compound  space group  case  theory  result  measured
MgCdSi2As4  I-4  -2.4% uniaxial strain along [110]  mTASK  calculated band gap 2.48 eV  -
AuCrS2  R-3m  +2% biaxial strain in the (10-10) plane  DFT (PBEsol)  volume 18.6 Å³/atom  unstrained AuCrS2 (R3m): volume 18.78 Å³/atom (diffraction)